First-principles data

trigonal Se [P3_121] by HSEsol → computed energy gap 1.02 eV; vs experiment: band gap = 1.74 eV
rhombohedral Pb3Sn2S4Se(11-20) [R3m], 8.5 Å thick by WC → computed energy gap 1.09 eV
fluorite-type PtSn2(111) [Fm-3m], 11.2 Å thick by WC → computed energy gap 0.00 eV
tetragonal ZrC [I4/mmm] by r2SCAN → computed energy gap 0.00 eV
Ag2CO3 [P21/m], (001) surface, 14.8 Å film by HSE06@PBE → computed energy gap 2.18 eV; vs experiment: bulk Ag2CO3 (monoclinic, P21/m): band gap = 2.36 eV (powder, UV-vis diffuse reflectance)
tetragonal CsKLiLaCl6 [I-4m2] by HSE06@PBE (remark: doubtful: the result may have an error that comes from the set-up or the analysis) → computed energy gap 8.16 eV
HfZrS2Se2 [P2/m] by PBE+D3(BJ) → computed energy gap 0.30 eV
Zr2InC MAX phase [P63/mmc], (11-20) surface, 8.3 Å film by LDA → computed energy gap 0.00 eV
1T-SnSe2 by HSE03 → computed energy gap 0.79 eV; vs experiment: band gap = 1.0 eV (n-type)
GeSe, two-dimensional structure by PBE → computed energy gap 1.15 eV
cerussite (PbCO3) [Pnma], (010) surface, 5.2 Å film by HSE06@PBE → computed energy gap 5.43 eV; vs experiment: bulk PbCO3 (Pnma): band gap = 4.4 eV
monoclinic ordered Sb2Se1.5Te1.5 [Cm] by HSE06+D3(BJ) → computed energy gap 0.20 eV; vs experiment: Sb2Se1.5Te1.5 (alloy): optical gap = 0.09 eV (optical properties)
rock-salt BN by GFN1-xTB (tight binding) → computed energy gap 0.00 eV; vs experiment: BN (phase not stated): band gap = 6.4 eV (300 K, indirect)
monoclinic ordered GeS0.75Se1.25(100) [C2], 15.3 Å thick by PBE → computed energy gap 1.40 eV
Ga2AlAs3 [Cm], (010) surface, 6.0 Å film by HSE06@PBE → computed energy gap 0.81 eV
tetragonal In2BAlN4(100) [I-4], 11.4 Å thick by revPBE+D3(BJ) → computed energy gap 0.37 eV
layered hexagonal AlN(10-10), 11.5 Å thick by PBE+D3(BJ) → computed energy gap 1.76 eV; vs experiment: bulk AlN (2H, P63mc): band gap = 6.2 eV (300 K)
monoclinic Al2In2BP5 [Cm] by rSCAN → computed energy gap 1.03 eV
tetragonal Mg4Sb2O(001) [I4/mmm], 21.6 Å thick by HSEsol → computed energy gap 0.26 eV
rhombohedral ordered InP0.5As0.5(11-20) [R-3m], 3.9 Å thick by PBE → computed energy gap 0.00 eV
cubic RbKNiF6 [F-43m] by HSEsol → computed energy gap 4.34 eV
α-SnSe [Pnma], two-dimensional structure, 2 monolayers by rev-vdW-DF2 → computed energy gap 0.82 eV; vs experiment: SnSe (alpha phase monolayer, staggered black-phosphorus type, Pnma): band gap = 2.12 eV (monolayer, film, 4.2 K, scanning tunneling spectroscopy)
orthorhombic TiPtSi(010) [Pnma], 3.8 Å thick by PBE → computed energy gap 0.00 eV
HfTaSn2S8 [P2/m], sheet, 1 layer by PBE+D3(BJ) → computed energy gap 0.00 eV